DFT results

Within PET-OMat-S (machine-learned potential), Y5Cu4Al (P4/mmm) (remark: without LO-TO splitting) is found to have a maximum zone-center phonon frequency (no LO-TO splitting) of 235 cm⁻¹.

O (P42/mnm) (at 2 GPa) was studied in sX-LDA, where its max. atomic spin moment ms equals 0.893 μB.

Within r²SCAN+D3(BJ)-ATM, SnAgSr (P-6m2) is found to have a formation enthalpy of -0.57 eV atom⁻¹.

KCl2 (Fm-3m) was studied in rev-vdW-DF2, where its mean atomic volume equals 31.2 Å³ per atom.

Nb6AlGa (Pm-3) (on the lattice of Nb6AlSn) was studied in LDA (VWN), where its average DOS within approximately ±0.2 eV of the Fermi level equals 1.547 states/eV per atom.

Within hybrid DFT (HSE06), ordered Cd0.2Hg0.6Mg0.2Se (Imm2) is found to have a calculated band gap of 0.77 eV.

In2MgSe4 (P-42m) was studied in DFT-PBEsol, where its lattice parameter a equals 5.776 angstrom, its lattice parameter c equals 5.840 angstrom, its density equals 4.857 g/cm³ and its nearest-neighbor distance averaged over all atoms equals 2.587 angstrom.

Within MGGAC, FeCo3Al2 (P4/mmm) (+0.5% uniaxial strain along [001]) is found to have an average DOS within approximately ±0.2 eV of the Fermi level of 0.222 states/eV per atom and a max. atomic spin moment ms of 3.032 μB.

Within DFT (LDA), Ga5P3As2 (C2) (-3% biaxial strain in the (010) plane, other dimensions held) is found to have a hole eff. mass (directional harmonic avg.) of 0.180 mₑ.

CrMg4STe4 (I-4) was studied in mBEEF, where its max. atomic spin moment ms equals 3.829 μB.

Bi5GeS5 (C2/m) was studied in PET-OMat-S (machine-learned potential) (remark: without LO-TO splitting), where its maximum zone-center phonon frequency (no LO-TO splitting) equals 221 cm⁻¹.

Within SevenNet-0 (machine-learned potential), AlYSc2O6 (R-3) is found to have a lowest zone-centre optic mode frequency (negative when imaginary) of 142.2 cm⁻¹.

Within DFT-PBEsol, Sc4TiTe3 (Pm-3m) is found to have an average DOS within approximately ±0.2 eV of the Fermi level of 1.340 states/eV per atom, a DOS spin polarization near EF of -3.31 %, an elastic stiffness coefficient c11 of 131.2 GPa, an elastic stiffness coefficient c12 of 30.41 GPa and an elastic stiffness coefficient c44 of -6.37 GPa.

Co3NbSi2 (P4/mmm) was studied in SevenNet-0 (machine-learned potential), where its mean atomic volume equals 12.1 Å³ per atom.

Within r²SCAN+D3(BJ), C18H12ClN3O3 (P-1) (remark: doubtful: the cell isn't fully relaxed) is found to have a mean atomic volume of 9.9 Å³ per atom. In experiments on it, the volume is 10.51 Å³/atom (293 K, diffraction).

B2PAs (P3m1) (-2.4% biaxial strain in the (0001) plane) was studied in DFT-PBEsol (remark: without LO-TO splitting), where its maximum zone-center phonon frequency (no LO-TO splitting) equals 795 cm⁻¹.

Within MACE-MPA-0 (machine-learned potential), TaTi5Sb2 (P-4m2) is found to have a B0 of 146 GPa.

zinc-blende SiGe (F-43m) (-1% uniaxial strain along [001]) was studied in GFN1-xTB (tight binding), where its mean atomic volume equals 23.1 Å³ per atom.

InAuNi2 (F-43m) was studied in DFT (LDA), where its average DOS within approximately ±0.2 eV of the Fermi level equals 0.591 states/eV per atom and its mean carrier speed at the Fermi energy equals 5.805 10⁵ m/s.

Within hybrid DFT (HSE06), In7P4As3 (R3m) (R3m order with 14% unlike pairs) is found to have a density of 5.098 g/cm³, a nearest-neighbor distance averaged over all atoms of 2.579 angstrom, a lattice parameter a of 4.232 angstrom and a lattice parameter c of 72.60 angstrom.

Pb4Zn2S3Te3 (P3m1) (at 3 GPa) was studied in DFT (r2SCAN), where its me* equals 0.74 mₑ.

Ga6Ba4O12S (I-43m) was studied in SevenNet-l3i5+D3(BJ) (machine-learned potential), where its formation enthalpy equals -2.23 eV atom⁻¹.

Al12NiCo3Ta8 (R-3m) (at 10 GPa) was studied in DFT-PBEsol, where its average DOS within approximately ±0.4 eV of the Fermi level equals 0.703 states/eV per atom.

Within DFT-PBEsol, BiIn2S (R-3m) is found to have a formation enthalpy of -0.15 eV atom⁻¹.

Ba2ZnO3 (Immm) (+2% uniaxial strain along [100]) was studied in DFT-PBEsol, where its hole eff. mass (directional harmonic avg.) equals 1.426 mₑ, its strain energy Es equals 1.751 meV atom⁻¹ and its axial stress under uniaxial loading (tensile positive) equals 1.763 GPa.

Within HSE06+D3, AlGa3Te3Se (Cm) (-0.5% biaxial strain in the (001) plane) is found to have a calculated min. direct gap of 1.611 eV, a strain energy Es of 0.478 meV atom⁻¹ and an average in-plane stress (tensile positive) of -0.487 GPa.

BaCF (C2/m) was studied in vdW-DF-cx, where its calculated band gap equals 3.25 eV.

Cu5Ba6O15 (R32) was studied in TASK, where its magnetic moment equals 0.27 μB per atom.

NbO2 (I41/amd) (+3% biaxial strain in the (001) plane) was studied in DFT-PBEsol, where its mean atomic volume equals 12.2 Å³ per atom. Measurements on unstrained NbO2 (I41/a) find a volume of 11.72 Å³/atom (diffraction).

Within DFT-PBEsol, PuO (R-3m) (+0.8% uniaxial strain along [1-100]) (remark: doubtful) is found to have an average DOS within approximately ±0.4 eV of the Fermi level of 1.678 states/eV per atom.

Fe3CdO4 (R-3m) was studied in PBEsol+DMFT, where its calculated band gap equals 1.93 eV.

BiSc4S3 (I4/mmm) was studied in DFT (r2SCAN), where its lattice parameter a equals 5.483 angstrom, its lattice parameter c equals 10.84 angstrom, its density equals 4.943 g/cm³, its nearest-neighbor distance averaged over all atoms equals 2.639 angstrom, its shortest Bi–X distance (X in the first shell) equals 2.741 angstrom and its longest Bi bond length in the first coordination shell equals 2.910 angstrom.